Computed values

| compound | space group | case | theory | remark | result | experiment |
|---|---|---|---|---|---|---|
| GeBr4 | P21/c | at 1 GPa | rev-vdW-DF2 | - | calculated VBM–CBM gap 2.59 eV | - |
| 3R-copper(I) aluminate | - | - | PW91 | - | energy difference ΔE with respect to the R3m phase -446.5 meV atom⁻¹ | - |
| orthorhombic strontium dihydride | - | - | WC | - | average volume per atom 14.3 Å³/atom | volume 14.93 Å³/atom (293 K, diffraction) |
| In4AlBN6 | P3m1 | - | PET-MAD-S 1.6 (machine-learned potential) | without LO-TO splitting | top zone-centre optical mode 1199 cm-1 | - |
| spinel MgV₂O₄ | Fd3̄m, cubic | - | PBE | not the ground state; doubtful | D(E) averaged from about 0.4 eV below to about 0.4 eV above EF 0.602 states/eV per atom; spin polarization near the Fermi level 91.49 % | - |
| TaTiN2 | Imm2 | - | optB88-vdW | - | calculated VBM–CBM gap 0.00 eV | - |
| rhombohedral SnZnSeTe | R3m, rhombohedral | - | PBEsol | - | D(E) averaged from about 0.2 eV below to about 0.2 eV above EF 0.255 states/eV per atom; mean Fermi velocity ⟨vF⟩ 6.568 10⁵ m/s | - |
| orthorhombic SnHfS₃ | Pnma, orthorhombic | -2% axial strain in the [010] direction | PBEsol | - | E(ε) − E(0) 3.076 meV atom⁻¹; tension-positive uniaxial stress -2.099 GPa | - |
| ferroelectric lithium metaniobate | R3c, rhombohedral | at 1.5 GPa | LDA | doubtful | conduction-band effective mass 1.06 m₀ | - |
| anhydrite (CaSO4) | Cmcm | +1.6% uniaxial strain along [100] | r²SCAN | - | maximum first-shell S–neighbour separation r_max 1.476 Å; mean transverse normal strain -0.201 % | - |
| Ga3Sc2AlPN5 | P3 | +3% biaxial strain in the (11-20) plane | MACE-MPA-0+D3(BJ) (machine-learned potential) | - | average volume per atom 13.6 Å³/atom | - |
| tetragonal Cs₂AuInBr₆ | I4/mmm, tetragonal | - | optB88-vdW | without LO-TO splitting | top zone-centre optical mode 189 cm-1 | - |